| Crystal | Space group | System | Functional | Remark | Result | measured |
|---|---|---|---|---|---|---|
| GeSeTe | P3m1, trigonal | - | optB88-vdW | - | bulk modulus B0 52 GPa | - |
| UFeGa5 | P4/mmm, tetragonal | +2% uniaxial strain along [110] | r²SCAN | doubtful: the run may have ended in a false, metastable or unconverged electronic or spin state | N(E) within ~0.2 eV of EF 0.801 states/eV per atom; electron spin polarization in an energy window around EF -21.41 %; largest local magnetic moment (spin contribution) 1.403 Bohr magnetons | - |
| NaInMoF6 | P312, trigonal | - | GGA-PBEsol | - | stiffness matrix element C13 16.96 GPa; stiffness matrix element C33 21.92 GPa; stiffness matrix element C44 9.95 GPa; largest local magnetic moment (spin contribution) 1.664 Bohr magnetons; Poisson's ratio (Hill) 0.348; longitudinal sound velocity vl (polycrystalline) 3.005 km/s | - |
| U2BiN2 | I4/mmm, tetragonal | +0.8% biaxial strain in the (001) plane | MACE-MPA-0 (machine-learned potential) | - | volume 19.2 Å³ per atom | unstrained U2BiN2 (I4/mmm): volume 19.37 Å³/atom (diffraction) |
| LiNbO3-type MgTiO3 | R3c | +1.5% uniaxial strain along [1-100] | r²SCAN | - | calculated lowest direct band-gap energy E_dir 4.025 eV | unstrained MgTiO3 (R-3): band gap 3.7 eV (298 K) |
| Y8Te3 | R-3m, rhombohedral | - | optB88-vdW | - | N(E) within ~0.4 eV of EF 1.189 states/eV per atom | - |
| CdScAlSe2Te2 | C2, monoclinic | - | evGW@r²SCAN | - | calculated lowest direct band-gap energy E_dir 3.178 eV | - |
| BaPb2O3 | C2/c, monoclinic | at 2 GPa | MS1 | - | calculated lowest direct band-gap energy E_dir 2.076 eV | - |
| HAlSO5 | C2/c, monoclinic | - | HSE06+BSE | - | exciton binding energy (lowest direct state) 1.109 eV; energy of the lowest optically active exciton 7.408 eV; index of refraction at 589 nm (excitons included) 1.622 | - |
| Kr | Fm-3m, cubic | - | HLE17 | - | calculated lowest direct band-gap energy E_dir 9.087 eV | Kr (solid, Fm-3m): band gap 11.61 eV |
| SrPbW2Se8 | I-4, tetragonal | - | HSE | - | enthalpy of formation -0.52 eV atom⁻¹ | - |
| In2Al3PAs4 | Imm2 | - | evGW0@PBEsol | - | calculated lowest direct band-gap energy E_dir 1.848 eV | - |